DFT results

PET-OMAD-S (machine-learned potential) predicts that InAgCs2Cl6 double perovskite (space group Fm-3m) has a G_H of 12.15 GPa, a Hill-averaged Young's modulus of 32.34 GPa, an elastic stiffness c11 of 50.03 GPa, an elastic stiffness c12 of 22.70 GPa, an elastic stiffness c44 of 11.24 GPa and a polycrystalline Poisson's ratio ν (Hill average) of 0.331.
GGA-PBE gives In5AlAs6 (space group Cm) a G_H of 26.55 GPa, a Hill-averaged Young's modulus of 67.87 GPa, a polycrystalline Poisson's ratio ν (Hill average) of 0.278 and an empirically predicted hardness H_V of 4.009 GPa.
MACE-MPA-0 (machine-learned potential) gives AlYLa2O6 (space group R-3) a G_H of 51.35 GPa, a Hill-averaged Young's modulus of 137.9 GPa, an elastic stiffness c11 of 258.5 GPa, an elastic stiffness c12 of 113.3 GPa, an elastic stiffness c13 of 82.86 GPa and an elastic stiffness c33 of 248.5 GPa.
Stillinger-Weber (force field) predicts that Cd6SeS2Te3 (space group P31m) has a G_H of 25.58 GPa, a Hill-averaged Young's modulus of 65.24 GPa, an ω_max(Γ) of the simulation cell of 340.0 cm⁻¹, an enthalpy of mixing ΔH_mix from the P3m1 end members Cd2STe and Cd2SeTe of -0.590 meV/atom, a polycrystalline Poisson's ratio ν (Hill average) of 0.275 and a polycrystalline P-wave velocity of 3.837 km s⁻¹.
SevenNet-l3i5 (machine-learned potential) predicts that AgYF4 (space group R-3m) has a G_H of 19.03 GPa, a Hill-averaged Young's modulus of 52.14 GPa, an elastic stiffness c11 of 123.3 GPa, an elastic stiffness c12 of 57.99 GPa, an elastic stiffness c13 of 43.90 GPa and an elastic stiffness c33 of 81.56 GPa.
GGA-PBE gives InAlSc4N6 (space group C2/m) a G_H of 127.6 GPa, a Hill-averaged Young's modulus of 314.5 GPa, an ω_max(Γ) of the simulation cell of 661.6 cm⁻¹, an enthalpy of mixing ΔH_mix from the P-3m1 end members Sc2InN3 and Sc2AlN3 of 26.73 meV/atom, a polycrystalline Poisson's ratio ν (Hill average) of 0.232 and a polycrystalline P-wave velocity of 8.569 km s⁻¹.
MACE-MPA-0 (machine-learned potential) gives GeHf2O6 (space group C2) a G_H of 27.35 GPa, a Hill-averaged Young's modulus of 70.96 GPa, an ω_max(Γ) of the simulation cell of 854.7 cm⁻¹, a polycrystalline Poisson's ratio ν (Hill average) of 0.297, a polycrystalline P-wave velocity of 4.124 km s⁻¹ and an aggregate shear-wave velocity V_S of 2.216 km s⁻¹.
PBE+D3(BJ) gives ZrSnS4 (space group P2/m) (remark: doubtful) a G_H of 21.47 GPa, a Hill-averaged Young's modulus of 53.70 GPa and a polycrystalline Poisson's ratio ν (Hill average) of 0.251.
PBEsol+U gives ordered Ba0.5Sr0.5Hf0.5Ti0.5O3 (space group Pmmm) a G_H of 104.1 GPa, a Hill-averaged Young's modulus of 260.6 GPa, an ω_max(Γ) of the simulation cell of 790.4 cm⁻¹, a polycrystalline Poisson's ratio ν (Hill average) of 0.252, a polycrystalline P-wave velocity of 6.739 km s⁻¹ and an aggregate shear-wave velocity V_S of 3.881 km s⁻¹.
PET-MAD-S 1.6+D3(BJ) (machine-learned potential) gives ordered Al0.3In0.5Ga0.2As (space group Pm) a G_H of 31.82 GPa, a Hill-averaged Young's modulus of 81.71 GPa, an ω_max(Γ) of the simulation cell of 367.4 cm⁻¹ and an enthalpy of mixing ΔH_mix from the R3m end members In4GaAs5 and Al4GaAs5 of 5.964 meV/atom.
PET-OMat-S (machine-learned potential) predicts that CoTi (space group P4/mmm) has a G_H of 61.85 GPa, a Hill-averaged Young's modulus of 162.7 GPa, a polycrystalline Poisson's ratio ν (Hill average) of 0.315, a polycrystalline P-wave velocity of 5.856 km s⁻¹, an aggregate shear-wave velocity V_S of 3.042 km s⁻¹ and an elastic Debye temperature θ_D of 428.1 K. When CoTi (Pm-3m) is measured, the shear modulus is 54 GPa, the Young's modulus is 143 GPa and the Debye temperature is 400 K (from elastic constants, quoted from Siethoff).
GGA-PBEsol gives ThY (space group P4/mmm) (remark: doubtful) a G_H of 32.88 GPa, a mixing enthalpy (reference states: Th and Y, both in space group Fm-3m) of 37.68 meV/atom, a polycrystalline Poisson's ratio ν (Hill average) of 0.237, a polycrystalline P-wave velocity of 3.307 km s⁻¹, an aggregate shear-wave velocity V_S of 1.942 km s⁻¹ and an elastic Debye temperature θ_D of 205.0 K.